DFT-r2SCAN gives tetragonal MoWAl2 (P4mm, no. 99) a density of 9.064 g/cm³, a mean distance to the nearest neighbour of 2.689 Å, a lattice constant a of 3.231 Å, a lattice constant c of 5.856 Å and a mean distance from the Al site to its 14 nearest neighbours of 2.900 Å.
r²SCAN+D3(BJ) predicts that monoclinic Al2In2Te3S3 (Cm, no. 8) has a volume of 27.9 Å³ per atom.
r²SCAN+D3(BJ)-ATM gives LiNbO3-type SnZnO3 (R3c, no. 161) (under biaxial strain of +3% in the (11-20) plane) (remark: without LO-TO splitting) a highest zone-center phonon frequency of 677 cm⁻¹.
DFT-r2SCAN predicts that tetragonal CuAg2PSe4 (I-4, no. 82) has a mean electron effective mass of 0.10 electron masses.
DFT-PBEsol predicts that monoclinic Ta2Ti2CrVC6 (C2, no. 5) (remark: doubtful: it relaxed to a cell whose proportions differ from the given one's by over 8%) has a volume of 9.9 Å³ per atom.
DFT (LDA) gives tetragonal PtRu (P4/mmm, no. 123) (+1.8% [100]/[001] shear strain) a calculated band gap of 0.00 eV.
PET-OMAD-S (machine-learned potential) gives D022 InPd3 a lowest optical phonon at the zone centre (negative if imaginary) of 132.8 cm⁻¹.
r²SCAN+D3(BJ)-ATM gives monoclinic MoZnO4 (P21/c, no. 14) a volume of 26.0 Å³ per atom. Experiment gives MoZnO4 (P-1) a volume of 14.27 Å³/atom (diffraction).
r²SCAN+D3(BJ) gives tetragonal CuAg2AsS4 (I-42m, no. 121) (remark: doubtful: it includes the strain energy of another functional's geometry) a formation energy of -0.19 eV per atom.
DFT-HSE06 gives rhombohedral CuRh (R-3m, no. 166) a density of states within about 0.2 eV of the Fermi level of 0.825 states/eV per atom and a mean Fermi velocity of 5.153 10⁵ m/s.
DFT-r2SCAN predicts that trigonal Pb2MgSe3 (P-3m1, no. 164) (under biaxial strain of -2.4% in the (0001) plane) has a hole mass (harmonic mean over directions) of 0.206 m_e, an energy relative to the unstrained cell of 8.717 meV/atom and a mean in-plane stress, positive in tension of -2.228 GPa.
DFT-r2SCAN predicts that LT-Mo2ZrO8 (uniaxial ε_[010] = +2%, ε⊥ = 0) has a calculated band gap of 3.69 eV.
DFT-HSE06 gives trigonal Ga2Au2LaSr (P-3m1, no. 164) a volume of 24.5 Å³ per atom.
rev-vdW-DF2 gives HfTiZnGa (I-4m2) a volume of 16.7 Å³ per atom.
DFT-HSE06 gives rhombohedral Sr2NaKBr6 (R3, no. 146) a lowest optical phonon at the zone centre (negative if imaginary) of 44.70 cm⁻¹.
DFT-r2SCAN gives orthorhombic MgSO4 (Pmn21, no. 31) a bulk modulus of 86 GPa. Experimentally, MgSO4 (Cmcm) has a bulk modulus of 64.11 GPa (neutron powder diffraction to 6.4 GPa at room temperature).
DFT-r2SCAN gives hexagonal YCsTe2 (P63/mmc, no. 194) a volume of 39.8 Å³ per atom.
DFT-r2SCAN gives bcc Na ((111) plane strained biaxially by -2.25%, remaining dimensions unchanged) a resistivity from phonons at 300 K (in the basal plane) of 2.699 μΩ cm, a resistivity from phonons at 300 K (along c) of 2.824 μΩ cm, an electron-phonon coupling constant λ of 0.160 and an electrons' mean free path at 300 K of 50.76 nm. In experiments on unstrained Na (Im-3m), the resistivity is 4.69 μΩ cm (298 K, conductivity), the resistivity is 4.2 μΩ cm (DC) and the electron–phonon coupling constant is 0.16 (recommended thermodynamic lambda).
PBEsol+DMFT predicts that tetragonal MoNbTiSi (P4mm, no. 99) has a largest lasting moment of a d shell in the paramagnet of 0.139 μB, a largest instantaneous moment of a d shell of 1.729 μB and a mass enhancement of the quasiparticles of 1.119.
DFT-PBEsol predicts that CdIn2SiO6 (R3) (+1.5% biaxial strain in the (0001) plane) has a calculated smallest direct gap of 1.469 eV.
SCAN+rVV10 gives triclinic La4Se5S (P-1, no. 2) a formation energy of -2.22 eV per atom.
DFT-r2SCAN gives trigonal Li2CaAs2 (P-3m1, no. 164) a resistivity times mean free path, ρλ (along c) of 159.3 10⁻¹⁶ Ω m².
DFT-r2SCAN gives B2S3 (Cmc21) a formation energy of -0.44 eV per atom. Experiment gives B2S3 (phase not stated) a formation enthalpy of -238 kJ/mol (298 K).
DFT-PBEsol gives Ca2HgZnTe4 (R3m) a formation energy of -0.75 eV per atom.